Formula & Space group & System & Theory & Result & experiment \\
\hline
Ba2InTaO6 & Fm-3m & temperature: 600, bands: hse06, doping: 21 & Boltzmann transport at a constant relaxation time (r2SCAN's bands fitted to HSE06's, with spin-orbit coupling) & Seebeck coefficient with 10²¹ holes per cm³ at 600 K from the bands alone 247 μV/K; conductivity mass with 10²¹ holes per cm³ at 600 K 2.15 mₑ; complexity factor with 10²¹ holes per cm³ at 600 K 6.1; peak power factor with holes at 600 K for 10 fs 80.1 μW/(cm K²); peak power factor with holes at 600 K for 10 fs along the best axis 80.1 μW/(cm K²); ratio of the best axis's peak power factor with holes at 600 K to the worst axis's at that doping 1.0 & - \\
NiTe$_{2}$ & C2/c & spin-paired calculation & r2SCAN+rVV10 & formation energy 0.0 eV/atom & NiTe2 (P-3m1): formation enthalpy = -21 kcal/mol (298 K) \\
LiI·H2O & Pmma & - & r2SCAN+rVV10 & density 3.33 g/cm³; energy above competing phases -5 meV/atom; cohesive energy 3.35 eV/atom & LiI(H2O) (phase not stated): density = 3.13 g/cm³ \\
Cs$_{3}$TlAs$_{4}$F$_{16}$ & P1 & - & r2SCAN & density 4.14 g/cm³; energy above competing phases 11 meV/atom; cohesive energy 3.70 eV/atom & - \\
K$_{2}$NbO$_{3}$(OH) & Cm & - & r2SCAN & formation energy -2.3 eV/atom & - \\
Rb$_{2}$ZnSnO$_{4}$ & Pc & temperature: 300 & Boltzmann equation in PET-MAD, on a structure that the potential relaxed and DFT didn't & mean width of the phonons, as a share of their frequency, at 300 K by the Boltzmann equation in a learned potential 10.5 % & - \\
Ca(SCN)2 & P-4m2 & - & r2SCAN & static dielectric constant 8 & - \\
LuYAg$_{2}$ & Fm-3m & - & anisotropic Eliashberg theory in r2SCAN & superconducting temperature by anisotropic Eliashberg theory in r2SCAN 0.0 K & - \\
ScP$_{3}$ & Im-3 & - & r2SCAN & density 2.65 g/cm³; energy above competing phases 289 meV/atom; cohesive energy 4.10 eV/atom; states at Fermi level 0.49 per eV per atom & - \\
CsMnCrBr$_{6}$ & F-43m & - & r2SCAN+U+rVV10 & largest atomic moment 4.48 μB; magnetisation 0.33 T; lead of parallel spins over the best other order 30 meV per magnetic atom & - \\
CaTe$_{3}$ & P-3m1 & - & r2SCAN+rVV10 & formation energy -0.9 eV/atom & - \\
Li$_{2}$BeSi & R-3m & - & r2SCAN & phonon-limited resistivity at 300 K along the best direction 20.70 μΩ cm; ratio of the highest to the lowest resistivity by direction 23.06; phonon-limited resistivity at 77 K by Ziman's formula in r2SCAN 2.57 μΩ cm; rise of the phonon-limited resistivity with temperature at 300 K in r2SCAN 0.46 % per K; Drude lifetime of the electrons at 300 K in r2SCAN 23.0 fs; plasma energy in r2SCAN 2.64 eV & - \\
rhombohedral LiZnVO4 (lithium zinc vanadate) & R3 & - & HSE06 & calculated band gap 5.0 eV & - \\
LiPtCu2 & P4/mmm & - & PBEsol & density 11.18 g/cm³; states at Fermi level 0.36 per eV per atom & - \\
Sn$_{4}$Sb$_{3}$ & R-3m & - & r2SCAN+rVV10 & volume 29 Å³/atom & - \\
SrGa$_{3}$ & I4$_{1}$/amd & - & r2SCAN+rVV10 & net magnetic moment 0.0 μB/atom & - \\
Ti$_{4}$MoC$_{5}$ & R-3m & - & r2SCAN & density 5.68 g/cm³; energy above competing phases 39 meV/atom; cohesive energy 7.04 eV/atom; states at Fermi level 0.21 per eV per atom & - \\
LiCdGa & P6/mmm & - & r2SCAN & formation energy -0.2 eV/atom & - \\
KCdSn & P6$_{3}$/mmc & - & r2SCAN+rVV10, from the optical spectrum & plasma energy of the free electrons 3.61 eV & - \\
ZrMo$_{3}$ & Pm-3n & - & r2SCAN & formation energy 0.3 eV/atom & - \\
CsPbBO3 & P213 & - & HSE06 & calculated band gap 4.6 eV & - \\
CsCl-type NH$_{4}$Cl & P-43m & - & r2SCAN & net magnetic moment 0.0 μB/atom & - \\
Li$_{2}$MgTeBr$_{2}$ & Cmc2$_{1}$ & - & r2SCAN+rVV10 & density 3.23 g/cm³; energy above competing phases 54 meV/atom; cohesive energy 3.20 eV/atom & - \\
Li$_{3}$Au$_{3}$GeBi$_{2}$ & Imm2 & - & r2SCAN, for the best-conducting or the mean polarisation & energy of the lowest plasmon for the best-conducting or the mean polarisation 2.67 eV & - \\
CaAl$_{2}$Si$_{2}$ & P-3m1 & - & r2SCAN & volume 21 Å³/atom & volume = 21.11 Å³/atom (diffraction) \\
YAl2AsSe6 & P1 & - & at 0 K, r2SCAN & largest clamped Pockels coefficient r 19.16 pm/V; largest clamped n³r 365.8 pm/V; largest clamped n³r over the permittivity along the field 24.02 pm/V & - \\
LiSi$_{6}$S & C2/m & - & r2SCAN+rVV10 & formation energy -0.3 eV/atom & - \\
BaAl$_{2}$Si$_{2}$O$_{8}$ & P321 & temperature: 300 & Boltzmann equation in PET-MAD, on a structure that the potential relaxed and DFT didn't & mean lattice thermal conductivity at 300 K by the Boltzmann equation in a learned potential 4.71 W/(m K); lattice thermal conductivity in its best direction at 300 K by the Boltzmann equation in a learned potential 5.77 W/(m K); lattice thermal conductivity in its worst direction at 300 K by the Boltzmann equation in a learned potential 2.59 W/(m K); ratio of the best direction's lattice thermal conductivity to the worst's at 300 K by the Boltzmann equation in a learned potential 2.22; mean lattice thermal conductivity with one isotope of each element at 300 K by the Boltzmann equation in a learned potential 4.72 W/(m K); mean width of the phonons, as a share of their frequency, at 300 K by the Boltzmann equation in a learned potential 2.0 % & BaAl2Si2O8 (celsian, C2/c): thermal conductivity = 3.25 W/(m K) (298 K) \\
BiPS$_{4}$ & P-1 & - & HSE06 & calculated least direct gap 2.89 eV & - \\
Ba$_{2}$CaF$_{6}$ & Immm & - & r2SCAN & net magnetic moment 0.0 μB/atom & - \\
BaCa$_{2}$Cl$_{6}$ & P-31m & - & r2SCAN+rVV10 & net magnetic moment 0.0 μB/atom & - \\
Os$_{2}$Au$_{3}$GaAl$_{2}$ & P4/mmm & - & PBEsol & net magnetic moment 0.0 μB/atom & - \\